DFT results

formula & space group & case & functional & remark & result & observed \\
\hline
beta-Si₃N₄ & - & +3.6% uniaxial strain along [11-20] & r2SCAN & - & calculated minimum direct energy gap 5.073 eV & unstrained Si3N4 (Fd-3m): band gap = 5.05 eV \\
Mg₂TiGeO₆ & R3, no. 146 & +0.5% biaxial strain in the (0001) plane & PBE & - & effective mass of electrons 1.34 m₀ & - \\
Mg₂MoN₂F & P-6m2, no. 187 & - & r2SCAN & doubtful: it includes the strain energy of another functional's geometry & formation energy per atom -1.32 eV/atom & - \\
tetragonal PbVO₃ & - & - & LDA+U & - & net magnetic moment μ 0.00 μB/atom & - \\
SnReS₄ & P-6m2, no. 187 & - & LDA & - & calculated band gap Eg 0.00 eV & - \\
CdSnHg₂Se₄ & Pmmm, no. 47 & -4.5% biaxial strain in the (001) plane, other dimensions held & PBEsol & - & E_strain 52.34 meV/atom; mean in-plane stress (negative in compression) -8.775 GPa & - \\
Zn₂SeS & P-4m2, no. 115 & - & PBEsol & - & lowest zone-center optical phonon frequency (negative if imaginary) 69.72 cm-1 & - \\
SnGeSe₂ & Pmc2₁, no. 26 & - & r2SCAN+rVV10 & - & atomic volume 25.4 Å3/atom & - \\
InGa3O6 & R3 & -1.6% biaxial strain in the (0001) plane & PBEsol & - & E_strain 7.580 meV/atom; mean in-plane stress (negative in compression) -7.007 GPa & - \\
NaSbS2 & R-3m & - & PBE & - & Hill shear modulus 27.17 GPa; Hill-averaged Young's modulus 67.41 GPa; elastic constant C11 92.27 GPa; elastic constant C12 25.45 GPa; elastic constant C13 24.56 GPa & - \\
B1 CrN & - & - & PBE & not the ground state & net magnetic moment μ 1.28 μB/atom & - \\
MnCu₃ & Cmmm, no. 65 & -1.5% uniaxial strain along [010] & PBEsol & not the ground state & DOS near EF (about ±0.2 eV) 0.470 states/eV per atom; mean Fermi velocity ⟨vF⟩ 4.276 10⁵ m/s; spin polarization around the Fermi energy -31.54 %; maximum site-projected spin moment 3.167 Bohr magnetons; E_strain 0.670 meV/atom; uniaxial stress σ (positive in tension) -1.064 GPa & - \\
YCoGe₅ & P4/mmm, no. 123 & - & r2SCAN & doubtful: it includes the strain energy of another functional's geometry & formation energy per atom -0.15 eV/atom & - \\
InGaAl2Sb4 & P1 & P1 order with 58% unlike pairs & revTPSS & - & calculated band gap Eg 0.41 eV & - \\
Na4Eu2GeAs4 & Cc & - & PBE+U & - & net magnetic moment μ 0.64 μB/atom & - \\
BaCaO2 & R-3m & - & PBEsol & - & formation energy per atom -2.10 eV/atom & - \\
Mn₅Pt₂Pd₃ & P2/m, no. 10 & +3.6% biaxial strain in the (010) plane & SevenNet-0 (machine-learned potential) & - & E_strain 16.30 meV/atom; mean in-plane stress (negative in compression) 5.262 GPa & - \\
Ag₃Au₅ & I4/mmm, no. 139 & +1% biaxial strain in the (110) plane & EAM (force field) & - & E_strain 0.872 meV/atom; mean in-plane stress (negative in compression) 0.804 GPa & - \\
Os₃NiSb₃As₅ & Pm, no. 6 & -1% biaxial strain in the (001) plane & PBE & - & atomic volume 18.7 Å3/atom & - \\
GaS & - & nanosheet & PBE & doubtful & electron affinity 3.94 eV & - \\
NaSb & P4/mmm, no. 123 & - & PBE+D3 & - & lowest zone-center optical phonon frequency (negative if imaginary) 113.3 cm-1 & - \\
Pb₂Si₄CGe₅ & P3m1, no. 156 & at 1.5 GPa & LDA & - & DOS near EF (about ±0.4 eV) 0.345 states/eV per atom & - \\
Na₂In₂GeS₆ & Cc, no. 9 & +1.6% uniaxial strain along [001] & PET-MAD-S 1.6 (machine-learned potential) & - & atomic volume 25.8 Å3/atom & unstrained Na2In2GeS6 (Cc): volume = 25.07 Å³/atom (293 K, diffraction) \\
LaYV₂O₆ & P4/mmm, no. 123 & - & CHGNet 0.3.0 (machine-learned potential) & not the ground state & lowest zone-center optical phonon frequency (negative if imaginary) -208.4 cm-1 & - \\
MnSeO₄ & Cmcm, no. 63 & spins alternating (001) planes & r2SCAN & - & maximum site-projected spin moment 4.531 Bohr magnetons; total energy relative to the ferromagnetically initialized calculation -23.02 meV per Mn atom & MnSeO4 (α, NiSO4 type, Cmcm): ordered moment = 4.76 μB (for Mn, 5 K, neutron diffraction) \\
Zn₂TiSnO₆ & C2/m, no. 12 & - & rigid-ion Morse (force field) & - & incompressibility 148 GPa & - \\
SnGe4Te5 & Cm & - & MACE-MPA-0 (machine-learned potential) & - & lowest zone-center optical phonon frequency (negative if imaginary) 40.32 cm-1 & - \\
NbO₂ & - & nanosheet, +0.5% biaxial strain in its plane & PBE & - & mean nearest-neighbour distance 2.088 angstrom; vertical height h between the lowest and highest atoms 2.348 angstrom; shortest Nb–X distance (X in the first shell) 2.088 angstrom; distance from Nb to its farthest first-shell neighbor 2.088 angstrom & - \\
Fe₃C & Cmcm, no. 63 & at 6 GPa & PBE & - & net magnetic moment μ 1.26 μB/atom & Fe3C (cementite, Pnma) at ambient pressure: saturation moment per atom = 1.2 μB (291 K, average per Fe atom at 18 C) \\
CdZnO₂ & P3m1, no. 156 & +4.5% biaxial strain in the (0001) plane & PBE & - & atomic volume 15.1 Å3/atom & - \\
VZr2Se6 & P-3m1 & - & PBEsol & - & DOS near EF (about ±0.2 eV) 0.356 states/eV per atom; spin polarization around the Fermi energy 57.22 %; maximum site-projected spin moment 1.251 Bohr magnetons & - \\
HfZr₃O₈ & Pmm2, no. 25 & +3% biaxial strain in the (010) plane, other dimensions held & PBE & without LO-TO splitting & highest phonon wavenumber at q = 0 (without LO–TO splitting) 664 cm-1 & - \\